Formula & Space group & Case & Functional & Remark & Calculated band gap E$_g$ [eV] & measured \\
\hline
ZrMoN$_2$ & P$\bar{3}$m1 & - & r²SCAN+D3(BJ) & - & 0.00 & - \\
Pb$_2$NiN$_2$ & I4/mmm & at 12 GPa & LDA & - & 0.00 & - \\
CdSnS$_2$ & P4mm & - & HSE03 & - & 0.00 & - \\
CdSnO3 & Cm & - & PBE & - & 0.00 & CdSnO3 (perovskite): band gap = 3.0 eV \\
wurtzite AlSb & - & ε$_{biax}$ = +1.5% in the (0001) plane, all other strains zero & PBE0 & - & 2.05 & unstrained AlSb (zincblende, F-43m): band gap = 1.62 eV \\
Si$_3$CSn$_2$ & P3m1 & under biaxial strain of +4.5% in the (0001) plane & LDA & - & 0.00 & - \\
ordered Hf$_{0.6}$Zr$_{0.4}$N & C2/m & under biaxial strain of +3% in the (001) plane & PBEsol & - & 0.00 & - \\
In2AlPAs2 & Imm2 & +4.5% shear strain between [010] and [001] & PBEsol & - & 0.52 & - \\
ordered Si$_{0.5}$Ge$_{0.25}$Sn$_{0.25}$ & P3m1 & ε_[11$\bar{2}$0] = -0.8%, uniaxial & PBE & - & 0.00 & - \\
ordered PbSe$_{0.2}$Te$_{0.8}$ & R$\bar{3}$m & ε_[11$\bar{2}$0] = -4.5%, uniaxial & LDA & - & 0.00 & - \\
layered LiCoO2 & R-3m & +1% uniaxial strain along [0001] & WC & - & 0.96 & - \\
Sc$_4$IrPtGa$_2$ & R$\bar{3}$m & under biaxial strain of -0.8% in the (0001) plane & PBE & - & 0.00 & - \\
Mn$_2$Fe$_2$PtNi$_5$ & P4mm & +1% strain along [001], no Poisson relaxation & PBE & - & 0.00 & - \\
CaSrTi2O6 & P4mm & - & HSE06 & - & 3.34 & - \\
smithsonite (ZnCO$_3$) & R$\bar{3}$c & at 20 GPa & HSE06@PBE & - & 6.11 & - \\
NbPtSe$_4$ & P2/m & at 8 GPa & GFN1-xTB (tight binding) & doubtful: it relaxed to a cell whose proportions differ from the given one's by over 8% & 0.00 & - \\
HfZrS4 & P-4m2 & - & HSE06@PBE & - & 1.77 & - \\
AgCu$_3$Ni$_2$Sn$_2$ & Pmm2 & ε_[100] = +1.5%, uniaxial & PBEsol & - & 0.00 & - \\
GaAlO3 & R3c & +1.5% biaxial strain in the (10-10) plane & PBE & - & 3.73 & GaAlO3 (alloy, R-3c): band gap = 6.45 eV (film, XPS energy-loss onset) \\
ordered CdS$_{0.25}$Se$_{0.25}$Te$_{0.5}$ & P$\bar{4}$2m & - & r²SCAN0 & - & 2.22 & - \\
BaCaF4 & R-3m & on the lattice of SrCaF4 & HSE06@PBE & - & 9.22 & - \\
ordered Ga$_{0.5}$Al$_{1.5}$BN$_3$ & P3m1 & - & HSE06@PBE & - & 3.65 & - \\
Mo$_9$PtNiCu & P4mm & under biaxial strain of +0.8% in the (001) plane & PBEsol & - & 0.00 & - \\
AgBiOTe & P4/nmm & - & PBEsol & doubtful: the gap is so narrow that the bands may be crossed or inverted & 0.06 & - \\
Ca$_2$TiFeO$_6$ & P4/mmm & - & WC & - & 0.00 & - \\
CuGaTe$_2$ & R3m & - & HSE06 & - & 0.00 & CuGaTe2 (chalcopyrite, I-42d): band gap = 1.23 eV \\
Mg$_6$SeTe$_5$ & P3m1 & [1$\bar{1}$00]–[0001] shear strain: +1.8% & HSEsol & - & 2.71 & - \\
2H-SiC & - & - & HSEsol & - & 3.12 & band gap = 3.2 eV (2H) \\
Mg2Cd2SSeTe2 & Pmm2 & - & r2SCAN & - & 1.61 & - \\
V2Ti2CN3 & Pmm2 & - & rSCAN & - & 0.00 & - \\
MgAl$_2$Ge$_2$ & P$\bar{3}$m1 & - & PBEsol & - & 0.00 & - \\
In$_5$AlN$_6$ & P$\bar{4}$m2 & ε$_{biax}$ = +2.25% in the (001) plane, all other strains zero & r2SCAN & - & 0.19 & - \\